Calculations on Fe4 H2 K2 Mn7 O22 [P1, triclinic] with r2SCAN+U yield a computed band gap of 1.3 eV.
With r2SCAN+U+rVV10, we obtain for Tl4BaCu3O6 (thallium barium copper oxide) [C2/m, monoclinic] (remark: the magnetic order is undecided) a magnetic moment of 0.0 μB per atom.
With r2SCAN+U, we obtain for MgV2O4 [I41/a] an atomic volume of 11 Å³/atom. Experiment gives MgV2O4 (Fd-3m) a volume of 10.66 Å³/atom (diffraction).
Calculations on ZrTaN3 [Pnma] with r2SCAN yield a G of 149.8 GPa and a Young's modulus of elasticity of 382 GPa.
With r2SCAN+DMFT at 600 K with a fixed double counting, paramagnetic, we obtain for As1 Ge3 Ru8 Sc1 Ti2 V1 [P4/mmm, tetragonal] (double counting: fixed, bands: r2scan, kelvin: 600) a band gap of the paramagnetic state from DMFT of 0.0 eV, a largest screened local moment along one axis from paramagnetic DMFT of 1.00 μB and a largest unscreened (instantaneous) local moment along one axis within DMFT of 1.93 μB.
With r2SCAN, we obtain for C2 Ca2 Ga1 N5 [P2_1/m, monoclinic] a computed band gap of 2.4 eV.
With r2SCAN, we obtain for Al1 As2 Ga1 S1 Zn1 [P3m1, trigonal] a G of 42 GPa and a Young's modulus of elasticity of 107 GPa.
Calculations on Hf2TaC (hafnium tantalum carbide) [C2, monoclinic] with r2SCAN yield an atomic volume of 17 Å³/atom.
With r2SCAN, we obtain for Mn2AlGe2 (manganese aluminum germanide) [Cmmm, orthorhombic] an atomic volume of 17 Å³/atom.
Calculations on C2 Co3 Cr6 Ni1 Si2 [R-3m, rhombohedral] with r2SCAN yield a maximum on-site magnetic moment of 1.76 μB, a magnetization of 0.00 T, an absolute value of the spin polarization at E_F of 0.00 % and a FM stabilisation energy against the most favourable competing order of -46 meV per magnetic atom.
Calculations on RbCuCoO2 (rubidium copper cobalt oxide) [P-42_1m, tetragonal] with r2SCAN+U yield a computed band gap of 2.0 eV.
Calculations on B1 O6 Sn2 V1 [P-1, triclinic] with r2SCAN+rVV10 yield a density of 5.55 g/cm^3, an E_compound − E_competing phases of 41 meV/atom and an energy of cohesion of 5.71 eV per atom.